Q: What does HSE06 give for monoclinic CuGeF4 in #15 (under 9 GPa)?
A: The largest spin moment on one atom is 0.823 μB.

Q: What does LDA give for rhombohedral CoRh3Bi4S4 in #146?
A: The calculated band gap is 0.27 eV.

Task: estimate the MS2 result for orthorhombic Ba2CuO3 in #71 (+2.4% [010] uniaxial strain).
Answer: density of states within about 0.2 eV of the Fermi level 0.114 states/eV per atom

Q: What does PBEsol give for tetragonal Fe5GaAl2 in #123?
A: The net magnetic moment is 0.55 μB/atom.

Task: estimate the r²SCAN result for tetragonal PtCoCu6 in #123.
Answer: net magnetic moment 0.21 μB/atom

Task: estimate the PET-MAD-S 1.6 (machine-learned potential) result for orthorhombic PdSn4 in #68 (+3% [100] uniaxial strain).
Answer: volume 24.5 Å³/atom
When unstrained PdSn4 (Ccce) is measured, the volume is 23.55 Å³/atom (diffraction).

Q: What does r2SCAN+D3(BJ) give for monoclinic C4H12CuN2O4 in #14 (under 2 GPa)?
A: The net magnetic moment is 0.04 μB/atom.

Task: estimate the MEAM (force field) result for triclinic Pt7Ni4 in #2.
Answer: lowest optical phonon at the zone centre (negative if imaginary) 75.00 cm⁻¹

Task: estimate the r²SCAN result for tetragonal Au in #139.
Answer: calculated band gap 0.00 eV
As measured, Au (phase not stated) has a band gap of 0 eV (a metal, no gap).

Task: estimate the mBJ result for orthorhombic ZnSiN2.
Answer: onset of strong absorption (10 per μm) 5.927 eV, reflectance at 589 nm 12.01 %, refractive index at 589 nm 2.061, extinction coefficient at 589 nm 0.000, refractive index at 193 nm 2.742 and extinction coefficient at 193 nm 0.302
Experimentally, ZnSiN2 (Pna21) has a refractive index of 2.179 (film, at 676.4 nm, in the basal plane, TE min guided mode, assumed to be n_x).

Q: What does PBEsol give for Sr2PdH4 in I4/mmm?
A: The formation energy is -0.57 eV/atom.

Q: What does PBEsol give for Y2NiPdGe in Imm2?
A: The density of states within about 0.2 eV of the Fermi level is 0.723 states/eV per atom.

Task: estimate the PBEsol+DMFT result for tetragonal MgV2O4 in #141 (under 5 GPa).
Answer: largest lasting moment of a d shell in the paramagnet 1.880 μB and largest instantaneous moment of a d shell 2.131 μB

Q: What does r²SCAN give for cubic Sr6SnO8 in #225?
A: The volume is 17.4 Å³/atom.

Task: estimate the r2SCAN+D3(BJ) result for orthorhombic In3B3N4P2 in #38 (under 10 GPa).
Answer: lattice constant a 4.906 Å, lattice constant b 2.821 Å, lattice constant c 22.44 Å, density 5.292 g/cm³, mean distance to the nearest neighbour 1.708 Å and shortest distance from N to its first shell of neighbours 1.369 Å

Q: What does MS1 give for orthorhombic CaSO in #44?
A: The mean electron effective mass is 0.51 m_e.